First-principles data

| Formula | Symmetry | Case | Theory | Remark | Calculated band gap [eV] | experimental value |
|---|---|---|---|---|---|---|
| B2AsSb | R3m, rhombohedral | - | HSEsol | - | 1.24 | - |
| LaPd2Ga3 | P6/mmm | +1.2% biaxial strain in the (10-10) plane | DFT (PBE) | - | 0.00 | - |
| CaTi2O4 | Cmcm | -1.6% uniaxial strain along [010] | GFN1-xTB (tight binding) | - | 0.00 | - |
| YScFe4 | F-43m, cubic | (001) in-plane biaxial strain of -1.5% | DFT (PBEsol) | - | 0.00 | - |
| double perovskite Ba2LaIrO6 | R-3, rhombohedral | (0001) in-plane biaxial strain of +2.4% | revPBE | - | 0.00 | - |
| Ti2NbVO8 | Immm, orthorhombic | (010) in-plane biaxial strain of -1.6% | DFT (PBEsol) | - | 0.00 | - |
| WMoO6 | Pm, monoclinic | +3.6% (001) biaxial strain, out-of-plane dimension fixed | rev-vdW-DF2 | - | 1.78 | - |
| Au2NaClBr2 | P3m1, trigonal | P = 0.5 GPa | HSE03 | - | 0.84 | - |
| Ba2ZrTiO6 | Fm-3m, cubic | - | DFT (PBE) | - | 2.27 | Ba2ZrTiO6 (alloy, Pm-3m): band gap 3.3 eV (diffuse reflectance) |
| BAl3As4 | Amm2, orthorhombic | (100) in-plane biaxial strain of +1.5% | HSE06@PBE | - | 1.02 | - |
| CrSBr | Pmmn, orthorhombic | P = 6 GPa | DFT-LDA | - | 0.00 | CrSBr (Pmmn) at ambient pressure: optical gap 1.37 eV (20 K, exciton resonance from polarised reflectance) |
| cubic SrHfO3 | - | P = 3 GPa | DFT (PBE) | - | 3.77 | SrHfO3 (cubic perovskite, Pm-3m) at ambient pressure: band gap 6.1 eV |
| cubic perovskite LaCrO3 | - | - | DFT (r2SCAN) | not the ground state | 1.25 | LaCrO3 (Pnma): band gap 3.21 eV (powder) |
| CoNiTe2 | P-3m1, trigonal | -2% [0001] uniaxial strain | DFT-LDA | - | 0.00 | - |
| LaInO3 | R-3c | - | DFT-LDA | - | 2.93 | - |
| Ge2SiC | Cm, monoclinic | - | DFT (PBE) | - | 0.00 | - |